Zn2MoWS8 (P2, #3) by PBEsol+DMFT -> calculated E_gap 0.00 eV
Cu3PTe4 (P-43m, #215) by HSE03 -> calculated E_gap 0.00 eV
SrS2 (C2/c, #15), constrained to the SrSe2 lattice by DFT-HSE06 -> calculated E_gap 2.63 eV; vs experiment: SrS2 (C2/c): band gap = 2.47 eV (nanostructure, diffuse reflectance)
TaSe2 (R-3m), -2.25% uniaxial strain along [11-20] by rSCAN -> calculated E_gap 0.00 eV; vs experiment: unstrained TaSe2 (2H, P63/mmc): band gap = 0 eV (a metal, no gap)